{"formula": "Gd2AgZn", "sg": "P4/mmm", "case": "+2% biaxial strain in the (001) plane", "xc": "r2SCAN meta-GGA", "net spin moment [Bohr magnetons per atom]": 3.76}
{"formula": "Ru4IrCoSi2", "sg": "P-4m2, tetragonal", "case": "fixed Fe4IrCoSi2 cell", "xc": "DFT (PBEsol)", "net spin moment [Bohr magnetons per atom]": 0.24}
{"formula": "Ru3CoCu6Al2", "sg": "Cm", "xc": "optPBE-vdW", "net spin moment [Bohr magnetons per atom]": 0.17}
{"formula": "Ca2Co3Cd", "sg": "R-3m", "case": "spins up-up-down", "xc": "HSE06 hybrid DFT", "net spin moment [Bohr magnetons per atom]": 0.14}
{"formula": "Pr2ZrO2", "sg": "I4/mmm, tetragonal", "xc": "DFT-LDA", "remark": "doubtful: the cells may be in different spin or electronic states, so their differences needn't come from the stated change", "net spin moment [Bohr magnetons per atom]": 0.97}
{"formula": "Fe2BiSbO8", "sg": "Immm", "xc": "r2SCAN meta-GGA", "net spin moment [Bohr magnetons per atom]": 0.00}
{"formula": "HfVSeTe3", "sg": "Pm, monoclinic", "xc": "r2SCAN meta-GGA", "net spin moment [Bohr magnetons per atom]": 0.24}
{"formula": "MnAu4CuGa2", "sg": "P4/mmm, tetragonal", "xc": "DFT-LDA", "remark": "not the ground state", "net spin moment [Bohr magnetons per atom]": 0.47}
{"formula": "Mn4C3O", "sg": "Cmmm, orthorhombic", "xc": "r2SCAN meta-GGA", "net spin moment [Bohr magnetons per atom]": 1.55}
{"formula": "RuNi3", "sg": "Pm-3m, cubic", "case": "fixed RuPd3 cell", "xc": "PBEsol+SOC", "net spin moment [Bohr magnetons per atom]": 1.09}
{"formula": "KPrS2", "sg": "R-3m", "case": "-0.8% biaxial strain in the (0001) plane", "xc": "r2SCAN meta-GGA", "net spin moment [Bohr magnetons per atom]": 0.50}
{"formula": "VTi2S2Se4", "sg": "P3m1, trigonal", "xc": "v2-sregTM", "net spin moment [Bohr magnetons per atom]": 0.11}
{"formula": "ordered MnS0.25Se0.75", "sg": "Amm2, orthorhombic", "xc": "r2SCAN meta-GGA", "remark": "not the ground state", "net spin moment [Bohr magnetons per atom]": 2.50}
{"formula": "γ-MnS", "sg": "P63mc, hexagonal", "case": "+−+− spin arrangement", "xc": "DFT (PBEsol)", "net spin moment [Bohr magnetons per atom]": 0.00}
{"formula": "natrochalcite-type RbH3Cu2S2O10", "xc": "HSE06 hybrid DFT", "remark": "not the ground state", "net spin moment [Bohr magnetons per atom]": 0.11}
{"formula": "Mo2InGaO8", "sg": "Imm2, orthorhombic", "case": "sheared by +4.5% between the [001] and [010] axes", "xc": "HSE06 hybrid DFT", "net spin moment [Bohr magnetons per atom]": 0.17}
{"formula": "Fe13Ge3", "sg": "Pm-3m, cubic", "case": "-3% [111] uniaxial strain", "xc": "HSE12s", "net spin moment [Bohr magnetons per atom]": 2.30}
{"formula": "Gd2C", "sg": "R-3m, rhombohedral", "case": "-3% [0001] uniaxial strain", "xc": "DFT (PBEsol)", "net spin moment [Bohr magnetons per atom]": 5.12, "experimental value": "unstrained Gd2C (anti-CdCl2-type layered rhombohedral, R-3m): saturation moment per atom 5.2 μB (single crystal, 2 K, vibrating sample magnetometry)"}
{"formula": "CsTlVF2Br4", "sg": "I-4m2", "xc": "MS2", "net spin moment [Bohr magnetons per atom]": 0.11}
{"formula": "MnSn6", "sg": "Cmcm, orthorhombic", "xc": "r2SCAN meta-GGA", "net spin moment [Bohr magnetons per atom]": 0.52}
{"formula": "HfZr2CrN4", "sg": "C2, monoclinic", "case": "fixed HfZr2TiN4 cell", "xc": "HSE06 hybrid DFT", "net spin moment [Bohr magnetons per atom]": 0.37}
{"formula": "USn2", "sg": "Cmmm, orthorhombic", "xc": "r2SCAN meta-GGA", "net spin moment [Bohr magnetons per atom]": 0.86}
{"formula": "MnFe8Pt2Pd", "sg": "Amm2, orthorhombic", "case": "sheared by +6.75% between the [001] and [010] axes", "xc": "EV93", "remark": "not the ground state", "net spin moment [Bohr magnetons per atom]": 2.26}
{"formula": "Fe8Co3Pt2Ni3", "sg": "Amm2, orthorhombic", "case": "(100) in-plane biaxial strain of +1.6%", "xc": "DFT (PBEsol)", "net spin moment [Bohr magnetons per atom]": 1.78}
{"formula": "wolframite-type NiMoO4", "sg": "P2/c", "case": "spins parallel", "xc": "DFT-LDA", "net spin moment [Bohr magnetons per atom]": 0.25}
{"formula": "CrPd2Au6", "sg": "C2/m, monoclinic", "xc": "vdW-DF-C09", "net spin moment [Bohr magnetons per atom]": 0.44}
{"formula": "Mn2Ni2PdCu", "sg": "I4mm", "xc": "r2SCAN meta-GGA", "net spin moment [Bohr magnetons per atom]": 1.58}
{"formula": "Ba3Mn2FeO9", "sg": "P3m1, trigonal", "xc": "DFT (PBEsol)", "net spin moment [Bohr magnetons per atom]": 0.27}
{"formula": "MoAu5", "sg": "P2/m", "case": "+0.8% biaxial strain in the (001) plane", "xc": "r2SCAN meta-GGA", "net spin moment [Bohr magnetons per atom]": 0.00}
{"formula": "CoAgPtNiAl4", "sg": "Pmmm, orthorhombic", "xc": "DFT (PBEsol)", "net spin moment [Bohr magnetons per atom]": 0.05}
{"formula": "FePt6Ni", "sg": "P4/mmm, tetragonal", "case": "(001) in-plane biaxial strain of +4.5%", "xc": "r2SCAN meta-GGA", "net spin moment [Bohr magnetons per atom]": 0.23}
{"formula": "CrRuP", "sg": "Pnma, orthorhombic", "case": "under biaxial strain of +2.4% in the (001) plane, other dimensions fixed", "xc": "HSE06 hybrid DFT", "net spin moment [Bohr magnetons per atom]": 0.00}